According to PBEsol, Al<sub>3</sub>B<sub>2</sub>P<sub>5</sub> (#160) (remark: doubtful) has an ε<sub>s</sub> of 11.0.
At the PBEsol level, ordered Hg<sub>0.25</sub>Zn<sub>0.75</sub>S<sub>0.75</sub>Se<sub>0.25</sub> (#160) (remark: doubtful) shows an ε<sub>s</sub> of 11.7.
At the SG4 level, ordered Rb<sub>0.5</sub>Na<sub>0.5</sub>MgAs (#99) (remark: doubtful) shows an ε<sub>s</sub> of 14.5.
According to r2SCAN, HfPt2O6 (P-31m) has an ε<sub>s</sub> of 16.5.
At the r2SCAN level, ordered MgS<sub>0.25</sub>Te<sub>0.75</sub> (#8) (+2% biaxial (001) strain at constant perpendicular cell length) shows an ε<sub>s</sub> of 7.6.
According to r2SCAN, Li2SiTe3 (Cc) has an ε<sub>s</sub> of 8.2.
At the PBEsol level, lutetium tantalum oxide (LuTaO<sub>4</sub>) (#88) (at the lattice parameters of LuVO<sub>4</sub>) shows an ε<sub>s</sub> of 33.8. Experimentally, unstrained LuTaO4 (M'-type fergusonite, P2/a, P2/c) has a static permittivity of 16.2 (ceramic, 300 K, infrared reflectivity fit).
At the r2SCAN level, TiGeSi<sub>2</sub>O<sub>8</sub> (#71) (biaxial ε<sub>∥</sub> = -1.6%, (001) plane) shows an ε<sub>s</sub> of 19.4.
According to r2SCAN, magnesium calcium fluoride (MgCa<sub>2</sub>F<sub>6</sub>) (#162) (uniaxially strained by +3% along [0001]) has an ε<sub>s</sub> of 6.4.
At the r2SCAN level, beryllium magnesium zinc sulfide (BeMgZn<sub>2</sub>S<sub>4</sub>) (#111) (biaxial ε<sub>∥</sub> = -0.5%, (100) plane) shows an ε<sub>s</sub> of 7.8.
At the r²SCAN+D3(BJ)-ATM level, cesium hafnium fluoride (Cs<sub>2</sub>HfF<sub>6</sub>) (#164) shows an ε<sub>s</sub> of 7.0.
At the PBEsol level, ordered Mg<sub>0.25</sub>Cd<sub>0.5</sub>Zn<sub>0.25</sub>Se (#6) (1 GPa) (remark: doubtful) shows an ε<sub>s</sub> of 9.4.
According to r²SCAN+D3(BJ)-ATM, BaZnO2 (Cmcm) has an ε<sub>s</sub> of 16.7.
According to r2SCAN, γ-Ge<sub>3</sub>N<sub>4</sub> (#227) (+3% axial strain along [111] at fixed cross-section) has an ε<sub>s</sub> of 15.7. Experiment gives Ge3N4 (phase not stated) a static permittivity of 6.5 (film).
At the r2SCAN level, Ca4SSe3 (Cmmm) shows an ε<sub>s</sub> of 11.2.
At the r2SCAN level, BiPO<sub>4</sub> (#63) (6 GPa) shows an ε<sub>s</sub> of 35.1.
At the r2SCAN level, Rb<sub>3</sub>TeO<sub>3</sub>F<sub>3</sub> (#146) shows an ε<sub>s</sub> of 7.0.
According to r2SCAN, CdIn<sub>2</sub>GeO<sub>6</sub> (#146) has an ε<sub>s</sub> of 13.3.
According to PBEsol, NaAl<sub>2</sub>S<sub>3</sub>I (#8) (biaxial ε<sub>∥</sub> = -1.5%, (001) plane) has an ε<sub>s</sub> of 7.0.
According to r2SCAN, CaClBr (#11) has an ε<sub>s</sub> of 6.8.
According to PBEsol, potassium indium oxide (KInO<sub>2</sub>) (#166) has an ε<sub>s</sub> of 10.3.
At the PBEsol level, Lu<sub>2</sub>OSeF<sub>2</sub> (#166) (biaxial ε<sub>∥</sub> = -2%, (11-20) plane) shows an ε<sub>s</sub> of 14.5.
At the PBEsol level, ordered GaSe<sub>0.75</sub>S<sub>1.25</sub> (#1) (biaxial ε<sub>∥</sub> = +2.4%, (001) plane) (remark: doubtful) shows an ε<sub>s</sub> of 12.7.
According to PBEsol, BaPtSe6 (P-1) (remark: doubtful) has an ε<sub>s</sub> of 19.8.
At the r²SCAN+D4 level, NaSbO2 (C2/c) shows an ε<sub>s</sub> of 18.2.
At the PBEsol level, Bi<sub>2</sub>OSe<sub>2</sub> (#36) (remark: doubtful) shows an ε<sub>s</sub> of 63.2.
According to r2SCAN, ordered AgScS<sub>1.5</sub>Se<sub>0.5</sub> (#5) (biaxial ε<sub>∥</sub> = +1%, (001) plane) has an ε<sub>s</sub> of 9.0.
According to PBEsol, barium magnesium sulfide (BaMg<sub>2</sub>S<sub>3</sub>) (#164) has an ε<sub>s</sub> of 17.7.
At the r2SCAN level, aluminum selenide (Al<sub>2</sub>Se<sub>3</sub>) (#9) shows an ε<sub>s</sub> of 8.4.
At the PBEsol level, cadmium hafnium oxide (CdHfO<sub>3</sub>) (#148) (at the lattice parameters of CaHfO<sub>3</sub>) shows an ε<sub>s</sub> of 17.8.
At the r2SCAN level, K2MgH3F (Immm) (-1% biaxial strain in the (001) plane) shows an ε<sub>s</sub> of 6.7.
At the r2SCAN level, Ra3Sr3SO5 (Cm) shows an ε<sub>s</sub> of 20.7.